PdNi3 [P-6m2, hexagonal] | WC | density of states within about 0.2 eV of the Fermi level 2.124 states/eV per atom | mean Fermi velocity 1.885 10⁵ m/s | spin polarisation near the Fermi level -81.47 % | largest spin moment on one atom 0.755 μB
Se [Pmma], +1.5% biaxial strain in the (010) plane | DFT-PBE | density of states within about 0.2 eV of the Fermi level 0.517 states/eV per atom
InAgTi2 [P4mm, tetragonal], uniaxial [100] strain of +2% | DFT-PBEsol | density of states within about 0.2 eV of the Fermi level 0.873 states/eV per atom | mean Fermi velocity 2.908 10⁵ m/s
cubic Mn3Ga [Fm-3m], +4.5% uniaxial strain along [110], other dimensions held | DFT-PBE | density of states within about 0.2 eV of the Fermi level 0.877 states/eV per atom | mean Fermi velocity 1.675 10⁵ m/s | largest spin moment on one atom 2.899 μB [observed: unstrained Mn3Ga (I4/mmm): ordered moment = 3 μB (powder, for Mn, neutron diffraction)]